Computed values

Within r2SCAN+U, IrMnSr2O6 (space group No. 87) is found to have a crystal density of 7.08 g cm⁻³ and a N(E_F) of 0.392 per eV per atom.
Ba3Zr2O7 (space group I4/mmm) was studied in HSE06, where its E_form equals -3.3 eV atom⁻¹.
CuFeS2 (space group Cm) was studied in HSE06, where its theoretical min. direct gap equals 1.24 eV. In the lab, CuFeS2 (I-42d) shows a smallest direct gap of 0.76 eV (film, spectroscopic ellipsometry).
Rb7Cs2Br9 (space group No. 38) was studied in r²SCAN, where its E_form equals -1.9 eV atom⁻¹.
Si3H10O3 (space group No. 1) was studied in r2SCAN+D4, where its crystal density equals 1.25 g cm⁻³ and its energy above the lowest-energy combination of other phases equals 152 meV/atom.
IrMnP (space group No. 62) was studied in r2SCAN with spin-orbit coupling in second variation, where its r2SCAN orbital moment on the atom with the largest magnetic moment equals 0.022 Bohr magnetons.
Within r2SCAN+U, Al8V5O32P3 (space group No. 1) is found to have an E_form of -2.8 eV atom⁻¹.
AlKTe2 (space group No. 33) was studied in HSEsol, where its atomic volume equals 36 Å³ per atom.
Within r2SCAN+U, Ni5Ca2O8 (space group No. 71) is found to have a current spin polarization along the optimal direction of 0.0 %, a largest altermagnetic band splitting of 0.00 eV and a mean altermagnetic spin-splitting energy ⟨ΔE⟩ of 0.000 eV.
Within r²SCAN, Bi2B3O10P (space group No. 5) is found to have a theoretical min. direct gap of 4.78 eV.
Within r2SCAN+rVV10, PtSBr (space group No. 12) is found to have a crystal density of 7.31 g cm⁻³, an energy above the lowest-energy combination of other phases of 86 meV/atom and a cohesive energy of the solid of 3.89 eV atom⁻¹.
SnCsBr3 (space group No. 140) was studied in r2SCAN+rVV10, where its E_form equals -1.4 eV atom⁻¹.